Crystal & Symmetry & System & Method & Remark & Result & measured \\
\hline
trigonal Al₆As₅N & P31m & - & DFT-PBEsol & - & electron band mass 0.14 m0 & - \\
orthorhombic CrB₄ & Immm & +0.8% biaxial strain in the (001) plane & DFT (r2SCAN) & - & mean density of states in a window of roughly ±0.2 eV centred on EF 0.112 states/eV per atom; strain energy Es 1.926 meV/atom; average in-plane normal stress (+ tensile, − compressive) 5.074 GPa & - \\
rhombohedral ordered Mg₀.₂Cd₀.₈S & R3m & - & PBE0 & without LO-TO splitting & maximum zone-center phonon frequency (no LO-TO splitting) 373 cm-1 & - \\
trigonal Cd₂Zn₄S₃Te₃ & P3m1 & - & LAK & - & computed band gap 0.6 eV & - \\
rhombohedral In₂Al₂As₃Sb & R3m & - & hybrid DFT (HSE06) & - & cell volume per atom 27 Å³ per atom & - \\
cubic double perovskite Sr₂AlTaO₆ & - & +3% biaxial strain in the (110) plane, other dimensions held & optB88-vdW & - & computed direct band gap 3.490 eV & - \\
trigonal Mg₆TeS₅ & P31m & - & DFT (r2SCAN) & - & cell volume per atom 24 Å³ per atom & - \\
rhombohedral BaPtAl₂ & R3m & - & WC & - & mean density of states in a window of roughly ±0.2 eV centred on EF 0.716 states/eV per atom; mean magnitude of the group velocity on the Fermi surface 3.611 10⁵ m/s & - \\
kesterite CuAgZnSnS₄ & - & - & DFT (r2SCAN) & - & cell volume per atom 21 Å³ per atom & - \\
BaYF5 & P4/mmm & -2.25% biaxial strain in the (001) plane & DFT-PBEsol & - & static dielectric constant 12 & - \\
Ru2Ni & P-3m1 & +0.8% biaxial strain in the (0001) plane & hybrid DFT (HSE06) & - & mean density of states in a window of roughly ±0.2 eV centred on EF 0.948 states/eV per atom; mean magnitude of the group velocity on the Fermi surface 5.125 10⁵ m/s & - \\
orthorhombic Zn₃Se₂Te & Imm2 & +1.5% biaxial strain in the (001) plane & LC-ωPBE & - & computed direct band gap 6.580 eV & - \\
tetragonal LiHg₂AlSe₄ & I4̄ & +2% biaxial strain in the (110) plane & DFT (r2SCAN) & - & strain energy Es 5.141 meV/atom; average in-plane normal stress (+ tensile, − compressive) 1.562 GPa & - \\
orthorhombic LuSF & Cmcm & - & r2SCAN+D4 & - & average high-frequency dielectric constant 5.357; long-wavelength index of refraction (isotropic average) 2.314 & - \\
orthorhombic SeOF₂ & Pca2₁ & at 2 GPa & rVV10 & - & computed direct band gap 3.337 eV & - \\
monoclinic AuBO₂ & Cc & on the lattice of AgBO2 & DFT (r2SCAN) & - & lowest optical phonon frequency at Γ (imaginary shown as negative) 75.36 cm-1 & - \\
hexagonal TaRhCo & P6₃/mmc & - & DFT-PBEsol & - & mass per unit volume 14.06 g/cm³; mean nearest-neighbour (NN) spacing 2.499 Å; length of lattice vector a 4.217 Å; unit-cell parameter c 5.259 Å; average nearest-neighbor distance at the 14-coordinate Rh site 2.747 Å & - \\
wurtzite CdSe & P63mc & +3.38% shear strain between [1-100] and [0001] & bond-order (force field) & - & strain energy Es 1.722 meV/atom; τ 0.628 GPa & - \\
orthorhombic AlB₂PAs₂ & Imm2 & +2.4% uniaxial strain along [010] & DFT (r2SCAN) & - & cell volume per atom 16 Å³ per atom & - \\
red ZnP₂ & - & -2.25% uniaxial strain along [001], other dimensions held & HISS & - & computed direct band gap 2.416 eV & unstrained ZnP2 (P41212): smallest direct gap 2.46 eV (optical spectra) \\
monoclinic Sc₂BiS₄ & C2/m & - & vdW-DF2 & - & mean density of states in a window of roughly ±0.2 eV centred on EF 0.297 states/eV per atom & - \\
tetragonal LaSO & I4/mmm & - & DFT (r2SCAN) & - & cell volume per atom 21 Å³ per atom & LaSO (Cmce): volume 19.43 Å³/atom (diffraction) \\
orthorhombic Cs₂HgCl & Cmcm & - & DFT (r2SCAN) & doubtful & mean density of states in a window of roughly ±0.2 eV centred on EF 0.472 states/eV per atom & - \\
tetragonal TaIrCoNi & I4̄m2 & - & DFT (LDA) & doubtful: it includes the strain energy of another functional's geometry & E_f -0.3 eV per atom & - \\